ZnSiTeO$_6$ (P$\bar{3}$1c); DFT-r2SCAN; formation enthalpy: -1.78 eV atom⁻¹
CrFe$_2$Rh (Pmm2); DFT-r2SCAN; formation enthalpy: 0.02 eV atom⁻¹
LaFeSi$_2$ (P2$_1$/m); DFT-r2SCAN; formation enthalpy: -0.57 eV atom⁻¹
ordered Hf$_{0.75}$Ti$_{0.25}$Zn$_3$ (P4/mmm); DFT-r2SCAN; formation enthalpy: -0.22 eV atom⁻¹
Mg$_2$RhPt (P4/mmm); DFT-r2SCAN; formation enthalpy: -0.71 eV atom⁻¹
C$_{34}$H$_{22}$S$_4$ (C2/m); r2SCAN+rVV10; formation enthalpy: 0.08 eV atom⁻¹
Mg2Si (P-62m); DFT-r2SCAN; formation enthalpy: -0.11 eV atom⁻¹ [observed: Mg2Si (Fm-3m): formation enthalpy = -67 kJ/mol]
Sr$_3$MgGa$_3$ (Cmcm); DFT-r2SCAN; formation enthalpy: -0.38 eV atom⁻¹
LiIn$_2$NpCl$_6$ (C2/m); r2SCAN+rVV10; formation enthalpy: -1.78 eV atom⁻¹
Cs2RbNdF6 (P21/c); DFT-r2SCAN; formation enthalpy: -3.50 eV atom⁻¹
Y$_6$Bi$_2$SbSe$_3$ (C2/m); r2SCAN+rVV10; formation enthalpy: -1.62 eV atom⁻¹
Ho4Ir7Ge6 (Im-3m); DFT-r2SCAN; formation enthalpy: -0.97 eV atom⁻¹
LaNbRu2 (P4/mmm); DFT-r2SCAN; formation enthalpy: -0.20 eV atom⁻¹
Ta$_6$NbW$_3$ (P2$_1$/m); DFT-r2SCAN; formation enthalpy: -0.06 eV atom⁻¹
CaEuO(BO$_3$) (Pnma); DFT-r2SCAN; formation enthalpy: -3.12 eV atom⁻¹
NaTbF$_4$ (I4$_1$/amd); DFT-r2SCAN; formation enthalpy: -4.01 eV atom⁻¹